DFT results

PET-OMat-S+D3(BJ) (machine-learned potential) run on Ca3AsCl3 (Pm-3m) finished: volume = 26.5 Å³ per atom
PBE run on ordered AlAs0.5Sb0.5 (P-4m2, no. 115) finished: volume = 26.8 Å³ per atom
rev-vdW-DF2 run on ordered W0.25Mo0.75Se2 (Pmm2, no. 25), +1.5% uniaxial strain along [100] finished: volume = 20.7 Å³ per atom
r2SCAN run on Ti3Ta3Ru4Cu2 (P-3m1), -1.2% biaxial strain in the (0001) plane finished: volume = 14.7 Å³ per atom
PET-MAD-S 1.6 (machine-learned potential) run on Sc2CS (R3m, no. 160) finished: volume = 20.0 Å³ per atom
LDA run on SnSiPAs (R3m) finished: volume = 21.4 Å³ per atom
PBEsol run on In2Al2PBi3 (Pmm2, no. 25), -1.2% biaxial strain in the (010) plane finished: volume = 30.9 Å³ per atom
PBEsol run on InBSb2 (R3m, no. 160) finished: volume = 25.3 Å³ per atom
PBE run on Sc2InHf2N5 (R-3m, no. 166) finished: volume = 13.1 Å³ per atom
PBE run on Cu4S2SeTe (R3m, no. 160) finished: volume = 20.2 Å³ per atom
LDA run on CuWSe4 (P2/m, no. 10) finished: volume = 20.0 Å³ per atom
r2SCAN run on α-V2O5, -1.2% biaxial strain in the (001) plane finished: volume = 12.6 Å³ per atom [expt.: unstrained V2O5 (Pmmn): volume = 12.65 Å³/atom (diffraction)]
PBE run on Li3N (P6/mmm), +2% biaxial strain in the (0001) plane finished: volume = 11.5 Å³ per atom [expt.: unstrained Li3N (P6/mmm): volume = 11.36 Å³/atom (diffraction)]
PBE+U run on Co6VO8 (R-3m, no. 166) finished: volume = 10.4 Å³ per atom
PBE+D3(BJ) run on TaW3Se8 (Pmm2, no. 25) finished: volume = 20.2 Å³ per atom
r2SCAN run on alpha-NiS, started as P-3m1 finished: volume = 13.2 Å³ per atom [expt.: volume = 13.60 Å³/atom (diffraction)]